Eu₂CdAs₂ (Cmc2₁) was studied in PBE+U, where its atomic volume equals 28.7 Å3/atom. In experiments on it, the volume is 28.06 Å³/atom (150 K, diffraction). YGe₂SbTe₅ (P3m1) (P3m1-ordered, unlike-pair fraction 40%) was studied in SevenNet-0 (machine-learned potential) (remark: doubtful: it includes the strain energy of another functional's geometry), where its energy relative to the P3m1 ordering with 20% unlike pairs equals 7.247 meV per atom. TiNb₇N₈ (Cmmm) was studied in DFT (PBEsol), where its ΔE_f equals -1.31 eV/atom. Within DFT (LDA), shandite-type Ni₃Sn₂S₂ (R3̄m) (at p = 15 GPa) is found to have a D(E) averaged from about 0.2 eV below to about 0.2 eV above E_F of 0.431 states/eV per atom. Within SevenNet-l3i5 (machine-learned potential), Ga₂AlAsSb₂ (P3m1) (+1.5% (0001) biaxial strain) (remark: without LO-TO splitting) is found to have a highest phonon wavenumber at q = 0 (without LO–TO splitting) of 308 cm⁻¹. zinc-blende cadmium sulphide was studied in DFT (PBEsol), where its bulk elastic modulus equals 63 GPa. Measurements on CdS (P63mc) find a bulk modulus of 62 GPa. CoPt₂NiSi₄ (Pm) was studied in DFT (PBEsol), where its atomic volume equals 13.2 Å3/atom. RbTlMg₂F₆ (P4/mmm) was studied in PET-MAD-S 1.6 (machine-learned potential), where its elastic constant C44 equals 49.19 GPa, its Hill-averaged Poisson ratio equals 0.233, its longitudinal sound speed in the polycrystalline material equals 4.886 km/s, its S-wave velocity of the polycrystalline material equals 2.882 km/s and its Debye temperature (elastic) equals 400.0 K. Within DFT (PBEsol), FePdB2 (I-4m2) is found to have a magnetization M of 0.20 μB per atom. Within DFT (PBE), Pb4Sn3Te7 (C2/m) (remark: doubtful) is found to have an electron band mass of 0.12 m0. B2 SiRu (+0.8% (001) biaxial strain) was studied in DFT (PBEsol) (remark: without LO-TO splitting), where its highest phonon wavenumber at q = 0 (without LO–TO splitting) equals 229 cm⁻¹. Within hybrid DFT (HSE06), Hg₁₀SSe₈Te (Cm) (remark: doubtful: the step to a band edge, which was taken from another method's bands, may not hold here) is found to have a calculated electronic band gap of 0.00 eV.